DFT results

We ran PBEsol on Rb₂TaNbO₆ (Imm2, no. 44) and found that its V/N is 13.3 Å3/atom. When CrOF₂ (P4/mmm, no. 123) is calculated with r2SCAN (remark: not the ground state), the net magnetization is 0.50 μB per atom. When orthorhombic-I ZrO₂ (Pbca, no. 61) (sheared by +3% between the [010] and [001] axes) is calculated with PBEsol, the electron band mass is 1.34 mₑ. When Ni₂AgSn (Ama2, no. 40) is calculated with SevenNet-l3i5 (machine-learned potential), the V/N is 15.1 Å3/atom. We ran vdW-DF-C09 on ordered PtS₁.₂₅Te₀.₇₅ (Pm, no. 6) (remark: doubtful: it includes the strain energy of another functional's geometry) and found that its ΔEf is -0.38 eV per atom. Measurements on AsO2 (Pnma) find a volume of 13.63 Å³/atom (diffraction). When AsO2 (C2/c) is calculated with MACE-MPA-0 (machine-learned potential), the V/N is 11.3 Å3/atom. We ran HSE06 on MoNi₅ (P6̄2m, no. 189) (at a pressure of 20 GPa) and found that its DOS within ~0.2 eV of EF is 0.465 states/eV per atom. When Cs4Sn2Cl4IBr3 (Amm2) is calculated with r2SCAN, the hole effective mass mh* harmonically averaged over directions is 0.248 mₑ and the 50th-percentile optical transition energy is 6.308 eV. When Zr₄S₆SeTe (P3m1, no. 156) is calculated with LDA (remark: doubtful: it includes the strain energy of another functional's geometry), the ΔEf is -1.67 eV per atom. We ran PBEsol+DMFT on L12 PtNi₃ (Pm3̄m, no. 221) ([110] axis strained uniaxially by +1.5%) and found that its largest screened d-shell local moment in the paramagnetic phase is 0.318 Bohr magnetons, its largest unscreened (instantaneous) d-shell local moment is 1.054 Bohr magnetons and its quasiparticle mass enhancement is 1.956. When GaAlAs2 (P-4m2) (+1.8% shear strain between [100] and [001]) is calculated with PBEsol (remark: doubtful), the ε∞ (isotropic average) is 11.42 and the zero-frequency electronic refractive index (directional average) is 3.380. We ran r2SCAN on WB₄ (Immm, no. 71) and found that its DOS within ~0.2 eV of EF is 0.077 states/eV per atom. We ran HSE06 on NaCaLuH6 (P-6) (+1.6% biaxial strain in the (11-20) plane, other dimensions held) (remark: doubtful) and found that its electron band mass is 1.02 mₑ. When ScAsS (P4/nmm, no. 129) is calculated with LAK, the ΔEf is -1.43 eV per atom. When TiSe₅ (Cmcm, no. 63) (at a pressure of 1.5 GPa) is calculated with rev-vdW-DF2, the V/N is 23.1 Å3/atom. When ScInPbCl₆ (P312, no. 149) is calculated with PBEsol, the polycrystalline shear modulus in the Voigt-Reuss-Hill approximation is 4.94 GPa, the VRH-averaged elastic modulus E is 13.54 GPa, the elastic stiffness coefficient c11 is 33.79 GPa, the elastic stiffness coefficient c12 is 25.42 GPa and the elastic stiffness coefficient c13 is 12.61 GPa. When SnH₃Br (Cmc2₁, no. 36) is calculated with HSEsol, the computed E_gap is 4.85 eV. We ran HSE06 on TiNi₃Si₂ (C2/m, no. 12) and found that its V/N is 12.2 Å3/atom. We ran AM05 on In₂AlP₂As (P3m1, no. 156) and found that its computed minimum direct band gap is 0.585 eV. When MnRhCoGe (F4̄3m, no. 216) is calculated with PBEsol, the DOS within ~0.2 eV of EF is 0.277 states/eV per atom, the avg. Fermi velocity vF is 5.889 10⁵ m/s, the spin polarization around the Fermi energy is 88.53 %, the polycrystalline shear modulus in the Voigt-Reuss-Hill approximation is 80.14 GPa, the VRH-averaged elastic modulus E is 214.3 GPa and the elastic stiffness coefficient c11 is 285.6 GPa. When chalcopyrite CuAlS₂ is calculated with PBEsol, the ΔEf is -0.84 eV per atom. We ran MACE-MPA-0 (machine-learned potential) on Sc₃ZrAu₂ (P4/mmm, no. 123) and found that its bulk elastic modulus is 76 GPa. When ordered Mg₀.₆₂₅Hg₀.₃₇₅ (Cmmm, no. 65) is calculated with MACE-MPA-0 (machine-learned potential) (remark: without LO-TO splitting), the maximum zone-center phonon frequency (no LO-TO splitting) is 232 cm^-1. When Ba₃Au₂Hg₂Sb₄ (P3̄m1, no. 164) is calculated with r2SCAN, the ΔEf is -0.82 eV per atom. We ran PBEsol on Zr₂W₃Ni (C2, no. 5) (at a pressure of 8 GPa) (remark: doubtful: the cells may differ in a second way, such as a distortion that only some of them made, so their differences needn't come from the stated change) and found that its ⟨dNN⟩ (Zr site, 12-fold coordination) is 2.890 Å. We ran PET-OMAD-S (machine-learned potential) on ZnGaSnSb₃ (Imm2, no. 44) (remark: without LO-TO splitting) and found that its maximum zone-center phonon frequency (no LO-TO splitting) is 207 cm^-1. We ran PET-MAD-S 1.6 (machine-learned potential) on Cu₂Te (P2₁/c, no. 14) (remark: doubtful: it includes the strain energy of another functional's geometry) and found that its E − E(C2/m) is 83.01 meV/atom. We ran r2SCAN on MnAg₃ (P4/nmm, no. 129) and found that its theoretical density is 9.350 g/cm³, its mean nearest-neighbor separation is 2.838 Å, its length of lattice vector a is 2.903 Å, its unit cell dimension c is 15.96 Å and its ⟨dNN⟩ (Mn site, 12-fold coordination) is 2.819 Å. When CaAuSb (P6₃mc, no. 186) (+2.4% (101̄0) biaxial strain) is calculated with rVV10, the DOS within ~0.2 eV of EF is 0.090 states/eV per atom. We ran TM on ordered Ti₀.₇₅Hf₀.₂₅C (Cmmm, no. 65) (-1% (001) biaxial strain) and found that its V/N is 10.5 Å3/atom. When Rn (P6₃/mmc, no. 194) is calculated with HSE06+D3, the theoretical density is 4.799 g/cm³, the mean nearest-neighbor separation is 4.766 Å, the length of lattice vector a is 4.766 Å, the unit cell dimension c is 7.811 Å and the closest interatomic contact involving radon is 4.766 Å. We ran HSE06+BSE on hafnon (HfSiO₄) and found that its ground-state direct-exciton binding energy is 1.024 eV, its first bright exciton energy EX is 6.605 eV and its index of refraction at 589 nm (excitons included) is 2.018.